FePtPd2 (Fm-3m, cubic) by DFT-PBEsol => magnetic moment per atom 1.0 μB per atom
Bi8Te9 (R-3m) by PET-MAD-S 1.6+D3(BJ) (machine-learned potential) => mean atomic volume 35 Å^3/atom [experiment: volume 34.02 Å³/atom (diffraction)]
YAl3N4 (Cmmm, orthorhombic), +3% isotropic strain within the (001) plane by PBE0@PBE => calculated smallest valence-to-conduction band gap at the same k-point 3.660 eV
PbSi7C8 (P3m1, trigonal) by DFT-PBEsol => mass density 4.634 g/cm^3, mean nearest-neighbor separation 1.899 Å, lattice parameter along the a axis 3.152 Å, unit-cell parameter c 20.82 Å, Pb-site bond length averaged over the 4 nearest neighbours 2.157 Å